crystal	symmetry	case	functional	remark	result	lab value
Al4PAs3	Amm2	-	PET-OMAD-S (machine-learned potential)	-	mean atomic volume 22 Å3/atom	-
Fe2Pt3Pd3	P4mm	-	PBE	-	formation energy -0.1 eV/atom	-
Al3BP4	P-43m	-	PBEsol	-	frequency of the highest optical mode at Γ in the computed cell 582.4 cm-1; mixing energy relative to AlP and BP in the F-43m structure 158.1 meV/atom	-
defect stannite ZnIn2Se4	-	-	HSE06@PBE	-	calculated direct gap Eg,dir 1.583 eV	ZnIn2Se4 (I-42m): band gap = 2.0 eV (film, 295 K, optical absorption)
Bi2Te3	R-3m	sheet, 1 layer	PBE0@PBE	-	calculated direct gap Eg,dir 2.413 eV	bulk Bi2Te3 (R-3m): smallest direct gap = 0.18 eV
Ga2Al3As5	-	(100) film, about 8 Å thick ({110} on the underlying cubic axes), with Sb for the outermost As	PBE0@PBE	-	electron affinity χ 3.5 eV	-
hcp Y	P63/mmc	neutral C interstitial, 36-atom cell, from the pure elements	LDA	doubtful: it includes the strain energy of another functional's geometry	ΔEf -0.5 eV	-
half-Heusler NiMnSb	F-43m	(110) surface, 6.2 Å film	LDA	-	electronic density of states near the Fermi level (within about 0.2 eV) 0.433 states/eV per atom; largest atomic spin magnetic moment 3.928 Bohr magnetons	-
TiMo	Cmmm	neutral molybdenum vacancy (VMo), supercell size: 32 atoms, chemical potential limit: Ti-rich	r²SCAN	-	ΔEf 2.9 eV	-
TiTa2NbAl12	Pmmm	neutral aluminum vacancy (VAl) (site 1 of 6), supercell of 32 atoms	PBE	-	electronic density of states near the Fermi level (within about 0.4 eV) 0.369 states/eV per atom	-
PdSeS	Pca2_1	-	PBEsol	without LO-TO splitting	highest-frequency Γ mode without LO–TO splitting 372 cm-1	-
TaW3S8	Cm	sheet, thickness of 2 layers	PBE+D3(BJ)	-	work function 5.7 eV	-
1T-TiTe2	-	sheet, thickness of 2 layers	PW91	-	electronic density of states near the Fermi level (within about 0.2 eV) 0.472 states/eV per atom	-
AlGa3P2Br2	-	sheet	HSEsol	doubtful: it includes the strain energy of another functional's geometry	mixing enthalpy ΔH_mix with respect to Al2PBr and Ga2PBr in the same 2D structure 9.083 meV/atom	-
half-Heusler ZrCoBi	-	iron atom occupying a cobalt lattice site (FeCo), 25% Fe doping	PBE	-	net spin magnetic moment per cell 1 Bohr magnetons; largest atomic spin magnetic moment 1.266 Bohr magnetons	-
Fe3CoNi4B4	Amm2	-	PET-OMat-S (machine-learned potential)	-	G_VRH 110.5 GPa; Hill-averaged Young's modulus 286.4 GPa; frequency of the highest optical mode at Γ in the computed cell 539.1 cm-1; mixing energy relative to FeNiB and CoNiB in the Fmmm structure -0.764 meV/atom; νH 0.296; longitudinal sound velocity vl (polycrystalline) 6.922 km/s	-
HfNbC2	P4/mmm	neutral carbon vacancy (VC) (next to 4 Hf and 2 Nb), supercell of 32 atoms	r²SCAN	-	electronic density of states near the Fermi level (within about 0.4 eV) 0.273 states/eV per atom	-
rutile HfO2	P42/mnm	(001) surface, 4.9 Å film	PBE	-	valence band maximum below the vacuum level 4.8 eV	-
beta-Ge3N4	P63/m	-	PBE	-	mean atomic volume 13 Å3/atom	-
RhF3	R-3c	oxygen atom occupying a fluorine lattice site (OF), 4.17% O doping	PBE	-	unit-cell edge length a 4.989 Å; c-axis lattice parameter 13.72 Å; avg. dopant–NN distance (2 neighbors) 1.880 Å; relative change in volume per atom -0.296 %	-
Sn2GeSeTe2	P3m1	(11-20) surface, slab thickness = 8.5 Å	PBEsol	-	calculated energy gap 0.5 eV	-
Sc2GaN3	-	(10-10) film, approx. thickness: 8 Å, orientation: {211} (parent cubic basis)	PBE	-	electron affinity χ 3.4 eV	-
Nb2AsP	Imm2	(010) surface, 8.5 Å film	PBEsol	-	surface formation energy 2.8 J m-2	-
Ge3Si3N8	Pm	Ga substituting for Si (site 2 of 3), 1 in 6	r²SCAN	doubtful	net spin magnetic moment per cell 0.992 Bohr magnetons	-
SnGeSi3	R3m	-	rev-vdW-DF2	-	electronic density of states near the Fermi level (within about 0.4 eV) 0.054 states/eV per atom	-
Ba2Mn2OSe2F2	I4/mmm	(100) surface, slab thickness = 4.2 Å	AM05	-	electron affinity χ 3.3 eV	-
mackinawite (FeS)	P4/nmm	sheet, 2 layers	rVV10	doubtful	electronic density of states near the Fermi level (within about 0.2 eV) 0.530 states/eV per atom	-
Zn2TeSe	P-4m2	-	r²SCAN	-	frequency of the highest optical mode at Γ in the computed cell 198.2 cm-1	-
WMo3SeSTe6	Pm	-	LDA	doubtful	CBM effective mass 0.50 m_0	-
TiPd2Zn	P4/mmm	(110) surface, 4.6 Å film	PET-OMAD-S (machine-learned potential)	-	surface formation energy 1.3 J m-2	-
In3AlP3As	R3m	neutral phosphorus vacancy (VP), supercell of 32 atoms	PBE	-	average outward relaxation of the first-neighbor shell around the defect -0.151 Å; largest displacement of a host atom 0.473 Å	-
ReMo3S3Se2Te3	Cm	-	PBE+D3(BJ)	-	electronic density of states near the Fermi level (within about 0.4 eV) 0.228 states/eV per atom; mixing energy relative to Mo4S3Se2Te3 and Re4S3Se2Te3 in the Cm structure 5.840 meV/atom	-